Computed values

| crystal | symmetry | theory | result | experimental value |
|---|---|---|---|---|
| Sb₃Te₂S₈ | C2/m, No. 12 | r2SCAN+rVV10 | unscreened Drude ħω_p 2.48 eV; lowest unscreened intraband plasma energy over electric-field directions 0.48 eV; lowest plasmon energy 18.49 eV; solar energy absorption of an opaque layer 58 %; luminous transmittance of a 10 nm thick film 35 %; hyperbolic bandwidth 0.49 eV | - |
| CsAcZnSe3 | Cmcm | r2SCAN+rVV10 | Zn–Se nearest-neighbor distance 2.43 angstrom; Ac–Se nearest-neighbor distance 3.07 angstrom; Cs–Se nearest-neighbor distance 3.65 angstrom | - |
| Ba2Pd4ZnGa3 | P-4m2 | DFT-r2SCAN | ε″ (interband, 0.5 eV) 66; ε″ (interband, 0.75 eV) 41; ε″ (interband, 1 eV) 35; ε″ (interband, 1.25 eV) 24; ε″ (interband, 1.5 eV) 21; ε″ (interband, 2 eV) 11 | - |
| Rb₂RhAgH₆ | P3̄m1, No. 164 | DFT-r2SCAN | ⟨q_Bader⟩(Rb) 0.82 e; ⟨q_Bader⟩(Rh) 0.15 e; ⟨q_Bader⟩(Ag) 0.22 e; ⟨q_Bader⟩(H) -0.34 e | - |
| Zn₂MnNbO₆ | P1, No. 1 | DFT-HSE06 | theoretical Eg 2.63 eV | - |
| Ba₂CeSnO₆ | Fm3̄m, No. 225 | DFT-r2SCAN | energy difference between the first and second conduction bands 0.30 eV; hole effective mass mp* 2.8 mₑ; density of states effective mass of holes 11 mₑ; NV (300 K) 8.9e+20 per cm³; VB1–VB2 splitting 0.00 eV | - |
| SrP₂O₆ | P1̄, No. 2 | DFT-r2SCAN | cell volume per atom 14.4 Å3/atom | SrP2O6 (P21/c): volume 13.76 Å³/atom (diffraction) |
| NiPt | I4/mmm, No. 139 | DFT-r2SCAN | Ni–Pt nearest-neighbor distance 2.53 angstrom; smallest nickel–nickel separation d_min 2.55 angstrom; smallest platinum–platinum separation d_min 2.67 angstrom | - |
| Y₅ZnGa₂ | I4/mcm, No. 140 | DFT-r2SCAN | Vzz at the Zn nucleus -0.23 ×10²¹ V/m²; asymmetry parameter of the electric field gradient at Zn 0.00; size of the Zn NMR quadrupolar coupling CQ 0.676 MHz; Zn NQR frequency ν_NQR (highest line) 0.203 MHz; Vzz at the Ga nucleus 3.30 ×10²¹ V/m²; asymmetry parameter of the electric field gradient at Ga 0.62 | - |
| KCa₂Br₅ | Immm, No. 71 | r2SCAN with spin–orbit coupling | valence-band spin splitting 0.00 meV; spin-splitting coefficient αVB 0.00 eV Å; SOC-induced conduction-band spin splitting 0.00 meV; conduction band spin splitting parameter αc 0.00 eV Å | - |
| BaCu4Te3 | Cmcm | DFT-r2SCAN | cell volume per atom 23.7 Å3/atom | - |
| V₂RuGa | F4̄3m, No. 216 | r2SCAN with spin–orbit coupling | spin-only saturation magnetization μ₀M_s 0.59 T | - |
| Cs₄CaCl₆ | R3̄c, No. 167 | r2SCAN+rVV10 | hole effective mass mh* in the (001) plane 15 mₑ; mh* (∥ c) 22 mₑ | - |
| MgPt₆Zn₈ | R3̄, No. 148 | DFT-r2SCAN | R at λ = 450 nm 59 %; R at λ = 550 nm 57 %; R at λ = 633 nm 66 %; R at λ = 650 nm 69 % | - |
| Rb₂UPuS₄ | P2/m, No. 10 | r2SCAN+rVV10 | unsigned on-site spin magnetic moment (U, w/ SOC) 2.32 μ_B; unsigned on-site spin magnetic moment (Pu, w/ SOC) 4.67 μ_B; total spin magnetic moment with spin-orbit coupling 7.73 μB per formula unit | - |
| KVBr4 | P-1 | DFT-HSE06 | theoretical Eg 2.41 eV | - |
| Y₈Ge₃Te₄S | R3̄m, No. 166 | r2SCAN+rVV10 | ε″ (interband, 3 eV) 7.5; ε″ (interband, 5 eV) 9.5 | - |
| HfZn | Cmcm, No. 63 | DFT-r2SCAN | unscreened Drude ħω_p 4.69 eV; lowest unscreened intraband plasma energy over electric-field directions 3.53 eV; lowest plasmon energy 16.54 eV; quasi-static Q_LSPR (−ε1/ε2) at 633 nm 0.13; solar energy absorption of an opaque layer 45 %; luminous transmittance of a 10 nm thick film 37 % | - |
| LaFeGe2 | Cmmm | DFT-r2SCAN | bare plasma frequency ωpl 2.58 eV; rms electron group velocity at EF 3.09 ×10⁵ m/s; product of resistivity and mean free path 25.1 ×10⁻¹⁶ Ω m²; ħω_p,min 1.77 eV; maximum plasma frequency 3.31 eV; best-axis ρλ 17.6 ×10⁻¹⁶ Ω m² | - |
| Mo₂Rh₉Zn | P4/mmm, No. 123 | DFT-r2SCAN | product of resistivity and electron mean free path along the least favourable axis 15.9 ×10⁻¹⁶ Ω m² | - |
| Ca₂VN₃ | Cmc2₁, No. 36 | DFT-HSE06 | theoretical Eg 2.95 eV | - |
| Ni₂InO₄ | Fd3̄m, No. 227 | r2SCAN+U | bare plasma frequency ωpl 1.74 eV; rms electron group velocity at EF 1.75 ×10⁵ m/s; product of resistivity and mean free path 31.4 ×10⁻¹⁶ Ω m²; transport spin polarization Pt 100 % | - |
| K₃AuH₂ | P2₁/m, No. 11 | r2SCAN+rVV10 shifted to the HSE06 gap | n(0) 1.96; high-frequency dielectric constant 3.84; index of refraction at 589 nm 2.14; long-wavelength refractive-index anisotropy 0.096; birefringence Δn at 589 nm 0.196; reciprocal dispersive power 5.8 | - |
| ScHfAg4 | P4/mmm | DFT-r2SCAN | mean atoms-in-molecules (AIM) basin volume for Sc 11.3 Å³; mean atoms-in-molecules (AIM) basin volume for Hf 15.2 Å³; mean atoms-in-molecules (AIM) basin volume for Ag 21.1 Å³ | - |
| CaPt₂Al₉ | I4₁/amd, No. 141 | DFT-r2SCAN | real permittivity ε′ at 633 nm -9.2; imaginary permittivity ε″ at 633 nm 31 | - |
| Ti4ZnC2Sb | P-6m2 | DFT-r2SCAN | density of states at the Fermi level with spin-orbit coupling 0.47 per eV per atom | - |
| Rb4CuHg3F12 | I4/mmm | r2SCAN+U | Rb 4p electron count per atom (filled states) 6.0; occupied Rb 4p band centre relative to the VBM -9.23 eV; Cu 3d electron count per atom (filled states) 9.1; occupied Cu 3d band centre relative to the VBM -3.18 eV; Hg 5d electron count per atom (filled states) 9.9; occupied Hg 5d band centre relative to the VBM -4.84 eV | - |
| Na2Si3O7 | P21/c | DFT-r2SCAN | mean atoms-in-molecules (AIM) basin volume for Na 9.3 Å³; mean atoms-in-molecules (AIM) basin volume for Si 2.8 Å³; mean atoms-in-molecules (AIM) basin volume for O 18.4 Å³ | - |
| Y₃AgGeS₇ | P6₃, No. 173 | DFT-r2SCAN | hole effective mass mh* in the (001) plane 0.75 mₑ; mh* (∥ c) 2.7 mₑ | - |
| Rb₃Cd₂CrCl₉ | C2/m, No. 12 | r2SCAN+U+rVV10 shifted to the HSE06 gap | theoretical absorption threshold measured from the band-gap energy 0.15 eV; lowest photon energy with direct absorption coefficient α_dir ≥ 10 μm⁻¹ 5.07 eV; direct-transition absorption coefficient α(589 nm) 0.00 per μm; ideal solar cell efficiency for a 0.5 μm thick absorber with direct absorption only 14.5 % | - |
| Ti₂Ru₃As₂ | R3m, No. 160 | DFT-r2SCAN | theoretical Eg 0.58 eV | - |
| TlAgPuCl₅ | C2/c, No. 15 | r2SCAN+rVV10 shifted to the HSE06 gap | lowest photon energy with direct absorption coefficient α_dir ≥ 1 μm⁻¹ 3.55 eV; theoretical absorption threshold measured from the band-gap energy 0.06 eV; lowest photon energy with direct absorption coefficient α_dir ≥ 10 μm⁻¹ 5.98 eV; direct-transition absorption coefficient α(589 nm) 0.00 per μm; ideal solar cell efficiency for a 0.5 μm thick absorber with direct absorption only 0.7 % | - |